Calculated properties

Within HSE06 hybrid DFT, KLiZnTe<sub>2</sub> (space group Cm) is found to have a computed band gap of 1.7 eV.
TiSnO4 (space group Cmmm) was studied in PBE0, where its computed band gap equals 4.2 eV.
Within PBEsol+SOC, RbKAu<sub>2</sub>SeS (space group Amm2) is found to have a computed band gap of 1.7 eV.
Within LAK, Sc<sub>2</sub>Se<sub>3</sub> (scandium sesquiselenide) (space group Immm) is found to have a computed band gap of 1.3 eV. As measured, Sc2Se3 (Fddd) has a band gap of 2.13 eV.
RhAgCu<sub>4</sub> (space group P4/mmm) was studied in HSE06 hybrid DFT, where its computed band gap equals 0.0 eV.
Within HSE12s, GaB<sub>3</sub>N<sub>3</sub>As (space group P3m1) (remark: doubtful) is found to have a computed band gap of 0.4 eV.
AgCd<sub>2</sub>InO<sub>4</sub> (space group I-42m) was studied in HISS, where its computed band gap equals 1.6 eV.
Pt2AuLi3 (space group P4/mmm) (at 3 GPa) was studied in DFT (PBEsol), where its computed band gap equals 0.0 eV.
Within r2SCAN+D3(BJ)-ATM+SOC, Cd<sub>3</sub>Mg<sub>2</sub>SeTe<sub>4</sub> (space group I-4m2) (P = 2 GPa) is found to have a computed band gap of 1.5 eV.
Within HSE06 hybrid DFT, orthorhombic lanthanum lutetium oxide (+2% [100] uniaxial strain) is found to have a computed band gap of 6.2 eV. In the lab, LaLuO3 (Pnma) shows an optical gap of 5.6 eV (at an unstated temperature, on a single crystal).
InAlGa2P4 (space group Pmm2) was studied in DFT (PBEsol), where its computed band gap equals 1.3 eV.
SnGe<sub>3</sub>Te<sub>4</sub> (space group R3m) was studied in HSE06 hybrid DFT (remark: doubtful), where its computed band gap equals 0.2 eV.
Within HSE06 hybrid DFT, SiGe (space group P-3m1) is found to have a computed band gap of 0.8 eV. In the lab, Si0.5Ge0.5 (alloy, amorphous) shows an optical gap of 1.43 eV (film, hydrogenated a-Si,Ge:H, about 50 at.% Ge, magnetron sputtered, Tauc plot).
CaZn<sub>2</sub>GaAl (space group Imm2) was studied in HSE06 hybrid DFT, where its computed band gap equals 0.0 eV.
Within SOGGA11-X, InAl5As4P2 (space group P3m1) is found to have a computed band gap of 3.9 eV.
Within DFT (PBEsol), Ge<sub>2</sub>C<sub>3</sub> (space group R3m) is found to have a computed band gap of 0.0 eV.